Calculated properties

hexagonal GaTe (P63/mmc), sheet, 2 layers by PBE+D3(BJ) => calculated band gap 0.8 eV; vs lab value: GaTe (P63/mmc): smallest direct gap = 1.45 eV (film, optical transmission)
trigonal TiSnS3Se (P3m1) by PBE0 => calculated widest gap near the Fermi level 1.151 eV, calculated gap between filled and empty levels 1.151 eV